Mg2SiO4 (space group Cmc21) (at 5 GPa) was studied in r2SCAN meta-GGA, where its cell length a equals 2.743 Å, its lattice parameter b equals 9.287 Å, its c-axis lattice parameter equals 9.296 Å, its ρ_calc equals 3.946 g cm⁻³ and its nearest-neighbor distance averaged over all atoms equals 1.834 Å. When Mg2SiO4 (olivine, Pnma) at ambient pressure is measured, the density is 3.22 g/cm³.
Within HSE06+D3, CH4 (space group C2/c) (at 4 GPa) is found to have a cell length a of 6.533 Å, a lattice parameter b of 3.473 Å, a c-axis lattice parameter of 6.554 Å, a ρ_calc of 0.831 g cm⁻³, a nearest-neighbor distance averaged over all atoms of 1.084 Å and a shortest H–neighbor distance in the first coordination shell of 1.083 Å.
monoclinic Ag2La2Mg2Si3Ge (space group #5) was studied in r2SCAN meta-GGA, where its cell length a equals 6.108 Å, its lattice parameter b equals 11.09 Å, its c-axis lattice parameter equals 6.106 Å, its ρ_calc equals 5.614 g cm⁻³, its nearest-neighbor distance averaged over all atoms equals 2.670 Å and its conventional unit-cell parameter β equals 90.30 deg.
Within r2SCAN meta-GGA, tetragonal VTlCs2Se4 (space group #121) (under 2 GPa) is found to have a cell length a of 8.309 Å, a c-axis lattice parameter of 7.586 Å, a ρ_calc of 5.308 g cm⁻³, a nearest-neighbor distance averaged over all atoms of 2.662 Å, a shortest Tl–neighbor distance in the first coordination shell of 3.002 Å and a largest Tl–ligand distance in the first coordination shell of 3.002 Å.
Within r2SCAN+D3(BJ), rhombohedral Bi2Te3 (under 3 GPa) is found to have a cell length a of 4.316 Å, a c-axis lattice parameter of 30.10 Å, a ρ_calc of 8.214 g cm⁻³, a nearest-neighbor distance averaged over all atoms of 3.063 Å, a shortest Te–neighbor distance in the first coordination shell of 3.028 Å and a largest Te–ligand distance in the first coordination shell of 3.201 Å. Experimentally, Bi2Te3 (tellurobismuthite, R-3m) at ambient pressure has a = 4.383, c = 30.487 Å (hexagonal axes) and a density of 7.815 g/cm³.
Within r2SCAN meta-GGA, hexagonal GaPtSc (space group #189) is found to have a cell length a of 7.210 Å, a c-axis lattice parameter of 3.448 Å, a ρ_calc of 9.940 g cm⁻³ and a nearest-neighbor distance averaged over all atoms of 2.680 Å.
Within r2SCAN meta-GGA, tetragonal FeAgI4 (space group #82) (remark: not the ground state) is found to have a cell length a of 6.397 Å, a c-axis lattice parameter of 11.83 Å, a ρ_calc of 4.605 g cm⁻³ and a nearest-neighbor distance averaged over all atoms of 2.606 Å.
AgTeF6 (space group Fm-3m) was studied in r2SCAN meta-GGA, where its cell length a equals 8.599 Å, its ρ_calc equals 3.650 g cm⁻³ and its nearest-neighbor distance averaged over all atoms equals 2.028 Å.
orthorhombic Al2GaNP2 (space group #44) (under 1.5 GPa) was studied in r2SCAN meta-GGA, where its cell length a equals 3.621 Å, its lattice parameter b equals 10.89 Å, its c-axis lattice parameter equals 5.033 Å, its ρ_calc equals 3.341 g cm⁻³, its nearest-neighbor distance averaged over all atoms equals 2.062 Å and its shortest Al–neighbor distance in the first coordination shell equals 1.877 Å.
orthorhombic tridymite (SiO2) (space group C2221) (-1% biaxial strain in the (100) plane) was studied in HSE06 hybrid DFT, where its cell length a equals 5.002 Å, its lattice parameter b equals 8.769 Å, its c-axis lattice parameter equals 8.264 Å, its ρ_calc equals 2.202 g cm⁻³, its nearest-neighbor distance averaged over all atoms equals 1.604 Å and its shortest Si–neighbor distance in the first coordination shell equals 1.599 Å. In experiments on SiO2 (C2221), a = 5.034, b = 8.755, c = 8.212 Å (diffraction, on the paper's own axes). In experiments on unstrained SiO2 (α-tridymite, C2221), the density is 2.26 g/cm³.
Within r2SCAN meta-GGA, rhombohedral Ga2InB2As5 (space group #160) is found to have a cell length a of 3.822 Å, a c-axis lattice parameter of 47.75 Å, a ρ_calc of 5.364 g cm⁻³, a nearest-neighbor distance averaged over all atoms of 2.252 Å, a shortest In–neighbor distance in the first coordination shell of 2.518 Å and a largest In–ligand distance in the first coordination shell of 2.597 Å.
monoclinic BiBa2SbO6 (uniaxial strain ε = +1% along [100]) was studied in r2SCAN meta-GGA, where its cell length a equals 10.57 Å, its lattice parameter b equals 6.029 Å, its c-axis lattice parameter equals 6.107 Å, its ρ_calc equals 7.378 g cm⁻³, its nearest-neighbor distance averaged over all atoms equals 2.180 Å and its shortest O–neighbor distance in the first coordination shell equals 2.001 Å.
Rh2Cu3 (space group I4/mmm) was studied in r2SCAN meta-GGA, where its cell length a equals 2.647 Å, its c-axis lattice parameter equals 17.95 Å, its ρ_calc equals 10.47 g cm⁻³, its nearest-neighbor distance averaged over all atoms equals 2.571 Å, its shortest Cu–neighbor distance in the first coordination shell equals 2.505 Å and its largest Cu–ligand distance in the first coordination shell equals 2.647 Å.
tetragonal Pd4PtNiMg6 (space group #139) was studied in r2SCAN meta-GGA, where its cell length a equals 4.258 Å, its c-axis lattice parameter equals 20.29 Å, its ρ_calc equals 7.451 g cm⁻³, its nearest-neighbor distance averaged over all atoms equals 2.708 Å, its shortest Pt–neighbor distance in the first coordination shell equals 2.688 Å and its largest Pt–ligand distance in the first coordination shell equals 3.011 Å.
trigonal Al3InSc2N6 (space group #164) was studied in r2SCAN meta-GGA, where its cell length a equals 3.051 Å, its c-axis lattice parameter equals 14.95 Å, its ρ_calc equals 5.093 g cm⁻³, its nearest-neighbor distance averaged over all atoms equals 2.123 Å, its shortest Sc–neighbor distance in the first coordination shell equals 2.208 Å and its largest Sc–ligand distance in the first coordination shell equals 2.209 Å.
YRuIrSi2 (space group I-4m2) was studied in r2SCAN meta-GGA, where its cell length a equals 4.116 Å, its c-axis lattice parameter equals 9.711 Å, its ρ_calc equals 8.851 g cm⁻³ and its nearest-neighbor distance averaged over all atoms equals 2.534 Å.
RbIn2IBr2 (space group I4/mmm) was studied in r2SCAN meta-GGA, where its cell length a equals 4.925 Å, its c-axis lattice parameter equals 20.43 Å, its ρ_calc equals 4.033 g cm⁻³, its nearest-neighbor distance averaged over all atoms equals 3.283 Å and its average nearest-neighbor distance around I (CN = 6) equals 3.503 Å.
trigonal GeSiC (space group #156) (uniaxial strain ε = -3% along [0001]) was studied in r2SCAN meta-GGA, where its cell length a equals 3.384 Å, its c-axis lattice parameter equals 8.413 Å, its ρ_calc equals 4.487 g cm⁻³, its nearest-neighbor distance averaged over all atoms equals 1.956 Å, its shortest Ge–neighbor distance in the first coordination shell equals 1.955 Å and its largest Ge–ligand distance in the first coordination shell equals 2.049 Å.
Within r2SCAN meta-GGA, stannite Cu2HgSiTe4 (space group I-42m) is found to have a cell length a of 6.153 Å, a c-axis lattice parameter of 11.84 Å, a ρ_calc of 6.417 g cm⁻³ and a nearest-neighbor distance averaged over all atoms of 2.596 Å. Experimentally, it has a = 6.092, c = 11.831 Å (tetragonal) and a density of 6.5416 g/cm³ (tetragonal, calculated from X-ray cell).
orthorhombic Co4W2NbZrTa4 (space group #38) (ε_biax = +1.5% in the (001) plane) was studied in r2SCAN meta-GGA, where its cell length a equals 5.034 Å, its lattice parameter b equals 8.806 Å, its c-axis lattice parameter equals 8.364 Å, its ρ_calc equals 13.54 g cm⁻³, its nearest-neighbor distance averaged over all atoms equals 2.564 Å and its shortest Nb–neighbor distance in the first coordination shell equals 2.632 Å.
RhO2F6 (space group P-1) (at 8 GPa) was studied in rVV10, where its cell length a equals 4.562 Å, its lattice parameter b equals 4.689 Å, its c-axis lattice parameter equals 4.757 Å, its ρ_calc equals 4.263 g cm⁻³, its nearest-neighbor distance averaged over all atoms equals 1.718 Å and its shortest Rh–neighbor distance in the first coordination shell equals 1.865 Å.
Within HSE06+D3, monoclinic Au2N2C2SO (space group #6) is found to have a cell length a of 3.622 Å, a lattice parameter b of 6.458 Å, a ρ_calc of 5.346 g cm⁻³, a nearest-neighbor distance averaged over all atoms of 1.446 Å, a conventional unit-cell parameter β of 95.99 deg and a shortest S–neighbor distance in the first coordination shell of 1.555 Å.
tetragonal SnCdAs2 (space group #115) (ε_biax = +2.4% in the (001) plane) was studied in r2SCAN meta-GGA, where its cell length a equals 4.381 Å, its c-axis lattice parameter equals 6.030 Å, its ρ_calc equals 5.466 g cm⁻³, its nearest-neighbor distance averaged over all atoms equals 2.653 Å, its shortest Sn–neighbor distance in the first coordination shell equals 2.671 Å and its largest Sn–ligand distance in the first coordination shell equals 2.671 Å. When unstrained SnCdAs2 (chalcopyrite, I-42d) is measured, the density is 5.72 g/cm³.
Within r2SCAN meta-GGA, Mg2Cd3S3Te2 (space group R3m) is found to have a cell length a of 4.298 Å, a c-axis lattice parameter of 52.90 Å, a ρ_calc of 4.340 g cm⁻³ and a nearest-neighbor distance averaged over all atoms of 2.571 Å.
Within r2SCAN meta-GGA, Sr2TaNO3 (space group Cmcm) is found to have a cell length a of 12.50 Å, a lattice parameter b of 5.778 Å, a c-axis lattice parameter of 5.718 Å, a ρ_calc of 6.724 g cm⁻³, a nearest-neighbor distance averaged over all atoms of 2.140 Å and a shortest Sr–neighbor distance in the first coordination shell of 2.454 Å.
Within r2SCAN+D3(BJ), VN2S6 (space group R3) (+0.75% biaxial strain in the (0001) plane) is found to have a cell length a of 5.560 Å, a c-axis lattice parameter of 17.59 Å, a ρ_calc of 2.871 g cm⁻³, a nearest-neighbor distance averaged over all atoms of 1.768 Å, a shortest V–neighbor distance in the first coordination shell of 2.312 Å and a largest V–ligand distance in the first coordination shell of 2.319 Å.
Within r2SCAN meta-GGA, monoclinic NbBiO4 (space group #15) is found to have a cell length a of 7.176 Å, a lattice parameter b of 11.26 Å, a c-axis lattice parameter of 5.111 Å, a ρ_calc of 7.687 g cm⁻³, a nearest-neighbor distance averaged over all atoms of 1.974 Å and a conventional unit-cell parameter β of 130.1 deg. As measured, NbBiO4 (phase not stated) has a density of 7.297 g/cm³ (from XRD lattice parameters).
Within r2SCAN meta-GGA, tetragonal CdAu2SiTe4 (space group #121) is found to have a cell length a of 6.327 Å, a c-axis lattice parameter of 12.35 Å, a ρ_calc of 7.019 g cm⁻³ and a nearest-neighbor distance averaged over all atoms of 2.641 Å.
VPtGe (space group P21/m) (+1.5% biaxial strain in the (100) plane) was studied in r2SCAN meta-GGA, where its cell length a equals 3.939 Å, its lattice parameter b equals 3.472 Å, its c-axis lattice parameter equals 6.542 Å, its ρ_calc equals 12.03 g cm⁻³, its nearest-neighbor distance averaged over all atoms equals 2.575 Å and its shortest V–neighbor distance in the first coordination shell equals 2.618 Å.
Zr2Rh3Si (space group R-3m) was studied in r2SCAN meta-GGA, where its cell length a equals 5.324 Å, its c-axis lattice parameter equals 11.65 Å, its ρ_calc equals 9.049 g cm⁻³ and its nearest-neighbor distance averaged over all atoms equals 2.602 Å.
half-Heusler SnPdZr was studied in r2SCAN meta-GGA, where its cell length a equals 6.361 Å, its ρ_calc equals 8.162 g cm⁻³, its nearest-neighbor distance averaged over all atoms equals 2.755 Å, its shortest Zr–neighbor distance in the first coordination shell equals 2.755 Å and its largest Zr–ligand distance in the first coordination shell equals 2.755 Å. As measured, SnPdZr (F-43m) has a = 6.321 Å (diffraction) and a density of 8.32 g/cm³ (AgAsMg type, powder, X-ray density).
Within DFT (PBEsol), cubic V3Si is found to have a cell length a of 4.649 Å, a ρ_calc of 5.978 g cm⁻³ and a nearest-neighbor distance averaged over all atoms of 2.393 Å. As measured, V3Si (Pm-3n) has a = 4.725 Å (cubic, single crystal, 293 K, plastically deformed under 10%, 24.9 at% Si, Kossel X-ray diffraction) and a density of 5.67 g/cm³ (A15, fast-neutron irradiated, hydrostatic weighing).